Formula  Space group  Functional  V/N [Å³/atom]  lab value
Sc2TiO5 (scandium titanium oxide)  Pnma, no. 62  HSE06 hybrid DFT  11.1  -
NaMg4Sn2 intermetallic  P4_2/mnm, no. 136  r2SCAN meta-GGA  25.9  -
VZn  P4/mmm  r2SCAN meta-GGA  13.9  -
cubic perovskite calcium titanium oxide  -  r2SCAN meta-GGA  11.4  CaTiO3 (Pnma): volume = 11.17 Å³/atom (298 K, diffraction)
ZrNbB2 (zirconium niobium boride)  Amm2, no. 38  r2SCAN meta-GGA  12.4  -
Ga3In2As3S3  Pmm2, no. 25  HSE06 hybrid DFT  25.2  -
GdIn3  Pm-3m  r2SCAN meta-GGA  24.8  -
Li2Fe3WO8 (lithium iron tungsten oxide)  C2, no. 5  r²SCAN+U  11.0  -
BaSb2O7B2  P6_3/m, no. 176  r²SCAN+rVV10  13.6  -
HgCd4Te5 (mercury cadmium telluride)  I-4, no. 82  r²SCAN+rVV10  34.6  -
BeLi2SiS4  I-4, no. 82  r2SCAN meta-GGA  17.8  -
HfGeTe3  Pnma, no. 62  r2SCAN meta-GGA  33.5  -